Within DFT-PBE, elpasolite Cs2NaTlF6 (Fm-3m) is found to have a ρ_calc of 5.19 g/cm³, a decomposition energy ΔEd (compound minus competing phases) of -45 meV atom⁻¹ and an E_coh of 3.60 eV per atom.
Within hybrid DFT (HSE06), silver indium telluride (AgInTe2) (#115) is found to have a calculated energy band gap of 0.7 eV. Experiment gives AgInTe2 (I-42d) a band gap of 0.96 eV.
Within DFT (r2SCAN), ReHfNaH6 (#156) is found to have a net magnetization of 0.0 μ_B/atom.
Within DFT (r2SCAN), the (111) surface of YOs2 (Fd-3m) is found to have a work function of 2.7 eV.
NaPbIO6 (P42nm) was studied in r²SCAN+rVV10, where its net magnetization equals 0.0 μ_B/atom.
Within r²SCAN+rVV10, potassium tetrafluoroferrate(III) (KFeF4) (#36) is found to have a volume per atom of 14 Å^3/atom. In experiments on KFeF4 (Pmn21), the volume is 15.11 Å³/atom (diffraction).
Within DFT-PBE, Fe2Li5N4 (#23) is found to have a formation energy of -0.4 eV per atom.
Within r²SCAN+rVV10, Bi2Au3Rb2Cs (#166) is found to have a formation energy of -0.4 eV per atom.
RuFeNa2O4 (#10) (u: 7.0, double counting: following, kelvin: 600) was studied in PBEsol+DMFT at 600 K with U = 7 eV, paramagnetic, where its Eg (DMFT, paramagnetic) equals 0.6 eV, its largest screened local moment along one axis from paramagnetic DMFT equals 4.7 μ_B and its maximum root-mean-square z component of the instantaneous local moment in DMFT equals 4.77 μ_B.
lead sulfate (PbSO4) (#31) was studied in r²SCAN+rVV10, where its calculated energy band gap equals 5.0 eV.
Pd4Ca3B4C3 (#139) was studied in r²SCAN+rVV10, where its formation energy equals -0.3 eV per atom.
Within DFT (r2SCAN), half-Heusler SnRhTa (temperature: 900, doping: 20) is found to have a Fermi surface complexity factor at 900 K for an electron concentration of 10²⁰ cm⁻³ of 2.2, an n-type power factor anisotropy at 900 K (best-axis peak over worst-axis value at the same doping) of 1.0, a p-type Fermi surface complexity factor Nv*K* at 10²⁰ cm⁻³ and 900 K of 8.1 and a thermoelectric power factor (PF) anisotropy ratio, best/worst axis, with hole doping optimised for the best axis (T = 900 K) of 1.0.
CsAs4O6F (C2/m) was studied in hybrid DFT (HSE06), where its calculated energy band gap equals 4.3 eV.
ThTa7N2 (P4/mmm) was studied in DFT (r2SCAN), where its ρ_calc equals 14.50 g/cm³, its E_coh equals 7.51 eV per atom and its Fermi-level density of states equals 0.82 per eV per atom.
Sn2IrTi2Li (#122) was studied in DFT (r2SCAN), where its ρ_calc equals 7.67 g/cm³, its decomposition energy ΔEd (compound minus competing phases) equals 223 meV atom⁻¹, its E_coh equals 4.45 eV per atom and its Fermi-level density of states equals 0.16 per eV per atom.
TiSeI (#11) was studied in r²SCAN+rVV10, where its highest magnetic moment on any atom equals 0.73 μ_B, its volume magnetization μ0M equals 0.00 T and its spin polarization ratio at the Fermi energy (absolute value) equals 0.0 %.